First-principles data

## cubic MgO (F-43m, #216), neutral oxygen monovacancy, 32-atom cell, O-rich growth conditions
PBE+D3(BJ) results
remark: doubtful: it includes the strain energy of another functional's geometry
energy of formation: 6.27 eV

## orthorhombic TiMoP (Pmn2₁, #31)
PET-OMat-S (machine-learned potential) results
G_Hill: 93.59 GPa
polycrystalline Young's modulus (Hill): 242.2 GPa

## AgCuAl3 (P3m1), In substituting for Ag, 1 in 6
WC results
remark: doubtful: it includes the strain energy of another functional's geometry
substitutional energy: 1.41 eV

## orthorhombic VWN₂ (100) (Imm2, #44), 8.4 Å thick film
r2SCAN+SOC results
DOS within ~0.2 eV of E_F: 0.373 states/eV per atom

## trigonal SnWS₂Se₂ (P3m1, #156)
rVV10 results
a-axis lattice constant: 3.495 Å
c-axis lattice parameter: 12.68 Å
crystal density: 6.496 g/cm^3
average nearest-neighbor distance ⟨d_NN⟩: 2.594 Å
mean separation ⟨d⟩ between selenium and its 3 closest neighbors: 2.686 Å

## monoclinic La₄AgAuCu₂Se₈ (P2, #3)
PBEsol results
mean separation ⟨d⟩ between gold and its 3 closest neighbors: 2.546 Å
mean separation ⟨d⟩ between silver and its 3 closest neighbors: 2.549 Å

## K2AgInCl6 (Fm-3m)
HSE06 results
calculated electronic band gap: 2.25 eV

## monoclinic HfTi₂NbN₄ (010) (C2/m, #12), 6.1 Å thick film
PBEsol results
electron work function: 3.29 eV

## diamond-cubic Ge (Fd-3m), (111) surface, 19.7 Å film, hydrogen-capped
PBEsol results
ionisation energy: 4.33 eV

## HfMoC (P3m1)
PBE results
enthalpy of formation: -0.47 eV atom⁻¹

## WMoSe4 (C2/m), sheet, 3 layers
r2SCAN+rVV10 results
electron affinity χ: 4.04 eV

## orthorhombic Sn₄Si₃GeO₁₆ (Imm2, #44), neutral oxygen monovacancy (site 5 of 8), periodic cell with 24 atoms
HSE06+D3(BJ) results
calculated widest band gap in the vicinity of the Fermi level: 3.614 eV
calculated E_LUMO − E_HOMO: 3.614 eV

## GeSi3 (P-4m2), As substituting for Ge, 1 in 8
PET-MAD-S 1.6 (machine-learned potential) results
substitutional energy: 0.14 eV

## rhombohedral Ca₂NI (11-20) (R-3m, #166), 3.8 Å thick film
HSE06@PBE results
ionisation energy: 4.06 eV

## β-Li₃PO₄
r2SCAN0 results
calculated electronic band gap: 9.08 eV
experimental value: Li3PO4 (Pnma): optical gap 8.16 eV (single crystal, 293 K, optical absorption edge at K = 100 cm-1)

## monoclinic Ga₃Al₂As₅ (Cm, #8), silicon incorporated on the gallium sublattice (site 1 of 3), 1-in-9 replacement
PBEsol results
remark: doubtful: it relaxed to a cell whose proportions differ from the given one's by over 8%
substitutional energy: 1.25 eV